Calculated properties

[AM05] B2 ruthenium monoaluminide: formation energy from the elements = -0.62 eV per atom [observed: formation enthalpy -109 kJ/mol (calorimetry)]
[r2SCAN] Ba3NiSb2O9 (space group P63mc): formation energy from the elements = -2.25 eV per atom
[vdW-DF-cx] SbSBr (space group Pnma): formation energy from the elements = -0.48 eV per atom
[vdW-DF-cx] gamma-Ni31Si12: formation energy from the elements = -0.52 eV per atom [observed: formation enthalpy -1850 kJ/mol]
[r2SCAN0] Li2Pd3B (space group P4332): formation energy from the elements = -0.54 eV per atom
[PBE0] Li2B4O7 (dilithium tetraborate) (space group I41cd): formation energy from the elements = -2.53 eV per atom [observed: formation enthalpy -3390 kJ/mol, or -2.703 eV/atom (298.15 K, National Bureau of Standards selected thermochemical value)]
[r2SCAN+rVV10, corrected for spin-orbit coupling] BiTeCl (bismuth telluride chloride) (space group P63mc): formation energy from the elements = -0.64 eV per atom [observed: formation enthalpy -165 kJ/mol (give or take 0.023, at 298 K, from vapour pressures)]
[PBE] L21 Pd2ZrAl: formation energy from the elements = -0.81 eV per atom
[PBE] wüstite (ferrous oxide): formation energy from the elements = -0.87 eV per atom [observed: formation enthalpy -1.38 eV/atom (wustite, 298 K)]
[HSE06] TaPt3 (space group P21/m): formation energy from the elements = -0.86 eV per atom
[r2SCAN+D4] orthorhombic CaZrO3 (space group Pnma): formation energy from the elements = -3.64 eV per atom [observed: formation enthalpy -1776 kJ/mol (powder, 298.15 K, hydrofluoric acid solution calorimetry)]
[LAK] aluminate sodalite Ca4Al6WO16 (space group I-43m): formation energy from the elements = -3.20 eV per atom
[RPBE] La5Si3 (space group I4/mcm): formation energy from the elements = -0.59 eV per atom
[r2SCAN] alpha-caesium chloride (space group Pm-3m): formation energy from the elements = -2.24 eV per atom [observed: formation enthalpy -106.3 kcal/mol (from solid metal and gaseous halogen)]
[r2SCAN+D3] YbB6 (ytterbium hexaboride) (space group Pm-3m): formation energy from the elements = -0.50 eV per atom
[r2SCAN+D4] c-trizirconium tetranitride (space group I-43d): formation energy from the elements = -1.82 eV per atom
[r2SCAN] cubic zinc(II) selenide: formation energy from the elements = -0.85 eV per atom [observed: formation enthalpy -168 kJ/mol (cubic)]
[vdW-DF3-opt2] defect chalcopyrite zinc selenogallate: formation energy from the elements = -0.62 eV per atom
[revTPSS] D022 titanium trialuminide (space group I4/mmm): formation energy from the elements = -0.40 eV per atom [observed: formation enthalpy -142.3 kJ/mol (γ)]
[BLYP] FeGe(OH)6 (space group P1): formation energy from the elements = -1.08 eV per atom
[LAK] Mn2O3 (dimanganese trioxide) (space group Pbca): formation energy from the elements = -2.16 eV per atom [observed: formation enthalpy -958 kJ/mol (orthorhombic)]
[BLYP] RbAuCl4 (space group C2/c): formation energy from the elements = -1.01 eV per atom [observed: formation enthalpy -614 kJ/mol, or -1.06 eV/atom (isoperibol solution calorimetry)]
[r2SCAN+D4] chalcopyrite copper gallium selenide: formation energy from the elements = -0.56 eV per atom [observed: formation enthalpy -316.6 kJ/mol]
[LAK] K4Nb6O17 (tetrapotassium hexaniobate) (space group Pna21): formation energy from the elements = -2.87 eV per atom
[LAK] K3Ta2AsS11 (space group Cc): formation energy from the elements = -1.00 eV per atom
[r2SCAN] monoclinic cupric fluoride (space group P21/c): formation energy from the elements = -1.83 eV per atom [observed: formation enthalpy -542.7 kJ/mol, or -1.875 eV/atom (298 K)]
[revPBE] hexagonal yttrium monoaluminate: formation energy from the elements = -3.06 eV per atom [observed: YAlO3 (perovskite, Pnma): formation enthalpy -1813.4 kJ/mol (298 K)]
[PET-OMATPES (a learned potential that was trained on r2SCAN), at its own relaxed structure and not DFT's] thenardite-type silver(I) sulfate: formation energy from the elements = -0.97 eV per atom [observed: formation enthalpy -716.4 kJ/mol (298 K)]
[r2SCAN+D3] B2 YMg: formation energy from the elements = -0.11 eV per atom [observed: formation enthalpy -25.2 kJ/mol (powder)]
[PET-OMATPES (a learned potential that was trained on r2SCAN), at its own relaxed structure and not DFT's] K2Si2O5 (dipotassium disilicate) (space group Cc): formation energy from the elements = -2.74 eV per atom [observed: formation enthalpy -2508.7 kJ/mol (monoclinic, 298 K)]
[r2SCAN+rVV10] Fe2P (space group P-62m): formation energy from the elements = -0.33 eV per atom [observed: formation enthalpy -38.3 kcal/mol (298 K)]
[HSE06, corrected for spin-orbit coupling] orthorhombic potassium tetrathioantimonate: formation energy from the elements = -0.98 eV per atom